First-principles data

We ran DFT (PBEsol) on ScInSn [#216] (constrained to the ScAuSn lattice) and found that its DOS near EF (about ±0.2 eV) is 0.774 states/eV per atom, its average band velocity magnitude at EF is 4.118 10⁵ m/s, its c11 is 107.2 GPa, its c12 is 107.2 GPa and its c44 is -21.30 GPa.
When alpha-tungsten disilicide is calculated with DFT-LDA, the volume per atom is 13.2 Å^3/atom. Measurements on it find a volume of 13.48 Å³/atom (diffraction).
We ran revPBE on nickel oxide (NiO) [#166] (+2.4% [0001] uniaxial strain, lateral dimensions fixed) (remark: doubtful) and found that its hole eff. mass (directional harmonic avg.) is 1.476 m_0. Measurements on unstrained NiO (rocksalt, Fm-3m) find a hole mass of 6 m_e.
When stannite-type silver zinc tin sulfide is calculated with PET-MAD-S 1.6 (machine-learned potential), the volume per atom is 22.9 Å^3/atom.
We ran SCAN on Hg5STe4 [I4/mmm] (at 1.5 GPa) and found that its computed band gap Eg is 0.00 eV.
We ran DFT (PBE) on PbHfO₂S [#123] (pressure: 5 GPa) and found that its computed band gap Eg is 1.43 eV.
When TaNbP2 [Pmm2] (Pmm2 order with 38% unlike pairs) is calculated with r2SCAN meta-GGA, the ρ is 8.800 g/cm3, the mean nearest-neighbour (NN) spacing is 2.532 Å, the a-axis lattice constant is 3.327 Å, the lattice constant b is 3.332 Å and the cell parameter along the c axis is 22.86 Å.
When BaHg₃ [#221] is calculated with PBEsol+D3(BJ), the computed band gap Eg is 0.00 eV.
When Mo₃SnS₆Se₂ [#156] is calculated with PBE+D3(BJ), the ρ is 5.535 g/cm3, the mean nearest-neighbour (NN) spacing is 2.469 Å, the a-axis lattice constant is 3.291 Å, the cell parameter along the c axis is 24.21 Å and the average nearest-neighbor distance at the 6-coordinate Sn site is 2.521 Å.
When Ti₃Mn₃InBi [#38] is calculated with PET-OMat-S (machine-learned potential), the volume per atom is 17.2 Å^3/atom.
We ran rev-vdW-DF2 on HfZrN₂ [#12] (ordered R3̄m structure) and found that its DOS near EF (about ±0.4 eV) is 0.309 states/eV per atom.
When rhombohedral BaTiO3 [R3m] (+1.5% biaxial strain in the (0001) plane) is calculated with GW (G₀W₀@PBE), the computed minimum vertical band gap is 4.391 eV. As measured, unstrained BaTiO3 (tetragonal, P4mm) has a smallest direct gap of 3.13 eV (single crystal, 298 K, from k^2 extrapolation, optical absorption edge).
We ran DFT (PBEsol) on TiPtIr₂Si₄ [#6] and found that its DOS near EF (about ±0.2 eV) is 0.428 states/eV per atom.
When FePSe₃ [#148] (biaxially strained by -3.6% in the (0001) plane) is calculated with PBE+D3(BJ) (remark: doubtful), the a-axis lattice constant is 5.938 Å, the cell parameter along the c axis is 18.20 Å, the ρ is 5.803 g/cm3, the mean nearest-neighbour (NN) spacing is 2.267 Å, the minimum first-shell coordination distance d_min of P is 2.164 Å and the distance from phosphorus to the furthest atom in its first coordination sphere is 2.268 Å.
We ran WC on Ru₂MoNi [#10] and found that its volume per atom is 13.4 Å^3/atom.
We ran DFT (PBE) on Sc₂InGaN₄ [#25] (+1% biaxial strain in (001), no Poisson relaxation) and found that its mean nearest-neighbour (NN) spacing is 2.221 Å, its minimum first-shell coordination distance d_min of Ga is 2.190 Å and its distance from gallium to the furthest atom in its first coordination sphere is 2.300 Å.
When Tb4Fe3B6 [C2/m] is calculated with DFT (PBE), the a-axis lattice constant is 9.305 Å, the lattice constant b is 5.335 Å, the cell parameter along the c axis is 7.468 Å and the angle between the a and c axes of the conventional cell is 105.3 degrees.
When Au₂CuSn [#25] is calculated with vdW-DF-cx, the E_form is -0.02 eV per atom.
We ran DFT (PBE) on SiGe₃N₄O₂ [#1] and found that its volume per atom is 13.7 Å^3/atom.
We ran DFT (PBEsol) on ZrTi2VSi4 [Pmmm] (+1.5% shear strain between [100] and [010]) and found that its computed band gap Eg is 0.00 eV.
We ran revPBE on Pt6GeSi2 [P-6] and found that its computed band gap Eg is 0.00 eV.
When Hf₃W₃C₅ [#8] (+1.5% biaxial strain in (001), no Poisson relaxation) is calculated with PET-OMat-S (machine-learned potential), the strain energy Es is 9.664 meV atom⁻¹ and the half-trace of the in-plane stress tensor (compression negative) is 8.254 GPa.
We ran DFT (PBE) on LuS [P63/mmc] and found that its E_form is -1.77 eV per atom. As measured, LuS (Fm-3m) has a formation enthalpy of -416.6 kJ/mol, or -2.159 eV/atom (powder, 298 K, Knudsen effusion mass spectrometry with Gibbs-Duhem integration).
When Nb₃TiO₈ [#65] (ε_[010] = -3%, uniaxial) is calculated with DFT (PBE), the volume per atom is 11.5 Å^3/atom.